tetragonal HfTiCN (P4mm, no. 99), Zr_Hf (next to 4 C and 2 N), dopant: Zr, 25% | r²SCAN | density of states within about 0.4 eV of the Fermi level 0.253 states/eV per atom
monoclinic AlGa₄InN₆ (Cm, no. 8), (010) surface plane, thickness t = 14.7 Å | GGA-PBE | electron affinity 4.42 eV
hawleyite (cadmium(II) sulfide), (110) surface plane, thickness t = 6.2 Å | GGA-PBEsol | mean distance to the nearest neighbour 2.473 Å | distance between the film's outermost nuclei 4.401 Å | shortest distance between two atoms 2.450 Å
β-cobalt monoaluminide, (110) surface plane, thickness t = 12.1 Å | GGA-PBE | work function 4.87 eV
orthorhombic Cd₂SSe (Pmn2₁, no. 31), (100) surface plane, thickness t = 6.2 Å | LDA | electron affinity 4.32 eV
orthorhombic SiGe (Pmma, no. 51), neutral V_Si, Si-rich limit, 32-atom supercell | AM05 (remark: doubtful: it includes the strain energy of another functional's geometry) | formation energy 3.14 eV
B2PN, sheet | GGA-PBEsol | electron affinity 3.24 eV
Pb5SSe2Te2 (R3m), (11-20) surface, 8.8 Å film | vdW-DF-C09 | electron affinity 3.77 eV
InGa2Al4PAs6 (Cm) | GGA-PBE | mean distance from Ga to its 4 nearest neighbours 2.476 Å | mean distance from In to its 4 nearest neighbours 2.619 Å
Sr2RuHfO6 (I4/m) | AM05 (remark: doubtful: the average over energy may be far from the value at the Fermi level itself, and can even change the other way) | density of states within about 0.4 eV of the Fermi level 0.317 states/eV per atom | spin polarisation near the Fermi level -50.61 %
trigonal Zn₂SSe (P3m1, no. 156), (112̄0) surface plane, thickness t = 3.9 Å | PET-OMAD-S+D3(BJ) (machine-learned potential) | surface energy 0.59 J/m2
monoclinic NbAlN₂Br₂ (Pm, no. 6), sheet, 2 monolayers | RPBE (remark: doubtful) | ionization potential 5.41 eV
monoclinic Al₂Ga₂InAs₅ (Cm, no. 8), (010) surface plane, thickness t = 8.2 Å | r²SCAN | electron affinity 3.94 eV
rhombohedral FeNi (R3̄m, no. 166), (101̄0) surface plane, thickness t = 5.8 Å | GGA-PBE | mean distance to the nearest neighbour 2.449 Å | distance between the film's outermost nuclei 4.885 Å | shortest distance between two atoms 2.433 Å
hexagonal GaInO₃ (P6₃/mmc, no. 194), (101̄0) surface plane, thickness t = 5.8 Å | GGA-PBE | electron affinity 4.83 eV
trigonal Sn₃CGe₂ (P3m1, no. 156), (112̄0) surface plane, thickness t = 8.1 Å | GGA-PBEsol | surface energy 0.58 J/m2
NbWSSe3 (P3m1), Bi substituting for Se (site 1 of 3), 1 in 12 | LDA | density of states within about 0.4 eV of the Fermi level 0.332 states/eV per atom
monoclinic Cu₃Ni₂ (C2/m, no. 12), (100) surface plane, thickness t = 3.6 Å | r²SCAN+rVV10 | density of states within about 0.2 eV of the Fermi level 0.735 states/eV per atom | spin polarisation near the Fermi level -50.32 % | largest spin moment on one atom 0.687 μB
monoclinic MoTaSe₄ (Cm, no. 8), sheet, 2 monolayers | r²SCAN+rVV10 | density of states within about 0.2 eV of the Fermi level 0.522 states/eV per atom
Hf3CN2 (Immm), (001) surface, 4.8 Å film | SevenNet-l3i5 (machine-learned potential) | surface energy 2.20 J/m2
tetragonal Al₄SbAs₂P (P4̄2m, no. 111) | GFN1-xTB (tight binding) | bulk modulus 70 GPa
beta-indium(II) selenide, sheet, 1L | WC | electron affinity 4.43 eV [measured: InSe (layered, R3m): electron affinity = 4.45 eV (few layers)]
orthorhombic indium(II) sulfide, (010) surface plane, thickness t = 16.0 Å | GGA-PBEsol | mean distance to the nearest neighbour 2.552 Å | distance between the film's outermost nuclei 13.29 Å | shortest distance between two atoms 2.526 Å
PbSn₄Ge₃Se₈, sheet | HSEsol | theoretical band gap 1.53 eV